Within BEEF-vdW, FeIr7 in Fm-3m (at 5 GPa) (remark: not the ground state; doubtful) is found to have an electronic DOS in a window of about ±0.2 eV centered on the Fermi energy of 0.982 states/eV per atom.
tetragonal NiZrSi2 in P4/nmm was studied in r2SCAN+SOC, where its electronic DOS in a window of about ±0.2 eV centered on the Fermi energy equals 0.593 states/eV per atom.
Within HSE06, tetragonal Ga3CuSr in I4mm is found to have an electronic DOS in a window of about ±0.2 eV centered on the Fermi energy of 0.308 states/eV per atom.
rhombohedral HfTaC2 in R3m was studied in optB86b-vdW, where its electronic DOS in a window of about ±0.2 eV centered on the Fermi energy equals 0.433 states/eV per atom and its mean Fermi speed equals 3.953 10⁵ m/s.
rhombohedral NiB4 in R-3m was studied in r2SCAN, where its electronic DOS in a window of about ±0.2 eV centered on the Fermi energy equals 0.159 states/eV per atom, its unscreened plasma energy averaged over polarisation directions equals 5.819 eV, its basal-plane Drude plasma energy ħω_p equals 5.239 eV, its ħω_p,c equals 6.833 eV, its direction-averaged resistivity scaling figure of merit (ρ0λ) equals 11.37 10⁻¹⁶ Ω m² and its basal-plane resistivity scaling figure of merit (ρ0λ) equals 13.75 10⁻¹⁶ Ω m².
PtAl5 in C2/m was studied in v2-sregTM, where its electronic DOS in a window of about ±0.2 eV centered on the Fermi energy equals 0.330 states/eV per atom.
Measurements on unstrained Pt3Cr (Pm-3m) find an ordered moment of 2.88 μB (for Cr, polarized neutron diffraction). L12 Pt3Cr (-0.75% biaxial strain in the (001) plane) was studied in LAK, where its electronic DOS in a window of about ±0.2 eV centered on the Fermi energy equals 1.305 states/eV per atom, its spin polarisation of the electronic states near the Fermi level equals 49.42 %, its largest local spin magnetic moment μ_spin equals 3.254 μ_B, its total energy per atom referenced to zero strain equals 1.374 meV atom⁻¹ and its mean in-plane stress σ∥ (positive = tensile) equals -2.034 GPa.
Ta2HfVN4 in P4mm was studied in r2SCAN, where its electronic DOS in a window of about ±0.2 eV centered on the Fermi energy equals 0.460 states/eV per atom.
monoclinic Al7Ag in C2/m was studied in PBEsol, where its electronic DOS in a window of about ±0.2 eV centered on the Fermi energy equals 0.380 states/eV per atom.
rhombohedral In4Cu3 in R-3m was studied in PBEsol, where its electronic DOS in a window of about ±0.2 eV centered on the Fermi energy equals 0.324 states/eV per atom.
Within rMS-RPBEl, LaCuZn2 in R3m (on the lattice of LaPtZn2) is found to have an electronic DOS in a window of about ±0.2 eV centered on the Fermi energy of 0.760 states/eV per atom and a mean Fermi speed of 3.621 10⁵ m/s.
trigonal Bi2SrS6 in P-31m (+2% uniaxial strain along [1-100]) was studied in LDA (VWN), where its electronic DOS in a window of about ±0.2 eV centered on the Fermi energy equals 0.402 states/eV per atom.
Within PBEsol+SOC, orthorhombic Pt3Ru in Pmmm is found to have an electronic DOS in a window of about ±0.2 eV centered on the Fermi energy of 1.302 states/eV per atom and a mean Fermi speed of 3.013 10⁵ m/s.
Within PBEsol, tetragonal Zn2RhSc in I4/mmm is found to have an electronic DOS in a window of about ±0.2 eV centered on the Fermi energy of 0.324 states/eV per atom, a mean Fermi speed of 6.761 10⁵ m/s, an isotropic shear modulus μ (Hill approximation) of 48.13 GPa, a Young's modulus (Voigt–Reuss–Hill average) of 128.9 GPa, a second-order elastic constant C11 of 174.6 GPa and a second-order elastic constant C12 of 126.8 GPa.
Ag2CuSn in P4/mmm was studied in r2SCAN, where its electronic DOS in a window of about ±0.2 eV centered on the Fermi energy equals 0.287 states/eV per atom, its mean Fermi speed equals 11.60 10⁵ m/s, its unscreened plasma energy averaged over polarisation directions equals 8.180 eV, its basal-plane Drude plasma energy ħω_p equals 8.215 eV, its ħω_p,c equals 8.108 eV and its direction-averaged resistivity scaling figure of merit (ρ0λ) equals 9.158 10⁻¹⁶ Ω m².
Within WC, trigonal Al4CuTi in P3m1 is found to have an electronic DOS in a window of about ±0.2 eV centered on the Fermi energy of 0.675 states/eV per atom.
Within vdW-DF2, hexagonal Ni3SrSi2 in P6/mmm is found to have an electronic DOS in a window of about ±0.2 eV centered on the Fermi energy of 0.677 states/eV per atom.
Within MS1, trigonal MoTiC in P31m is found to have an electronic DOS in a window of about ±0.2 eV centered on the Fermi energy of 0.602 states/eV per atom.
Within HSE06, CdSc2O in R3m is found to have an electronic DOS in a window of about ±0.2 eV centered on the Fermi energy of 0.470 states/eV per atom and a mean Fermi speed of 3.906 10⁵ m/s.
Within r2SCAN, rhombohedral SnGe5Pb2 in R3m is found to have an electronic DOS in a window of about ±0.2 eV centered on the Fermi energy of 0.267 states/eV per atom.
tetragonal ZnAg2Au in I4/mmm was studied in PBEsol, where its electronic DOS in a window of about ±0.2 eV centered on the Fermi energy equals 0.274 states/eV per atom, its mean Fermi speed equals 12.67 10⁵ m/s, its isotropic shear modulus μ (Hill approximation) equals 21.59 GPa, its Young's modulus (Voigt–Reuss–Hill average) equals 61.38 GPa, its second-order elastic constant C11 equals 140.7 GPa and its second-order elastic constant C12 equals 135.4 GPa.
tetragonal Al2Co3V in P4/mmm was studied in r2SCAN, where its electronic DOS in a window of about ±0.2 eV centered on the Fermi energy equals 0.580 states/eV per atom, its spin polarisation of the electronic states near the Fermi level equals 76.45 % and its largest local spin magnetic moment μ_spin equals 1.034 μ_B.
Within r2SCAN, hexagonal Cu3Co2Ti3 in P-62m is found to have an electronic DOS in a window of about ±0.2 eV centered on the Fermi energy of 0.564 states/eV per atom.
TiS2 in P42/mnm was studied in SCAN, where its electronic DOS in a window of about ±0.2 eV centered on the Fermi energy equals 0.072 states/eV per atom.
tetragonal Zn2FeY3 in P4/mmm was studied in LDA, where its electronic DOS in a window of about ±0.2 eV centered on the Fermi energy equals 1.148 states/eV per atom, its spin polarisation of the electronic states near the Fermi level equals -32.74 % and its largest local spin magnetic moment μ_spin equals 1.353 μ_B.
Within MS2, tetragonal PbInIr2 in P4/mmm is found to have an electronic DOS in a window of about ±0.2 eV centered on the Fermi energy of 0.356 states/eV per atom and a mean Fermi speed of 7.233 10⁵ m/s.
Within PBEsol, orthorhombic Nb2V in Cmmm is found to have an electronic DOS in a window of about ±0.2 eV centered on the Fermi energy of 1.626 states/eV per atom.
tetragonal PdIr2Y3 in P4/mmm was studied in r2SCAN (remark: doubtful), where its electronic DOS in a window of about ±0.2 eV centered on the Fermi energy equals 0.458 states/eV per atom.
Within r2SCAN, hexagonal Hf4SiC2As in P-6m2 (on the lattice of Ti4SiC2As) is found to have an electronic DOS in a window of about ±0.2 eV centered on the Fermi energy of 0.287 states/eV per atom.
rhombohedral GaTa2B in R3m was studied in TM, where its electronic DOS in a window of about ±0.2 eV centered on the Fermi energy equals 0.305 states/eV per atom and its mean Fermi speed equals 5.125 10⁵ m/s.
tetragonal Ir3Ti2Mg in P4/mmm was studied in r2SCAN+D3(BJ)-ATM, where its electronic DOS in a window of about ±0.2 eV centered on the Fermi energy equals 0.538 states/eV per atom.
Within HSE06, tetragonal AgZrMg4 in P4/mmm is found to have an electronic DOS in a window of about ±0.2 eV centered on the Fermi energy of 0.401 states/eV per atom.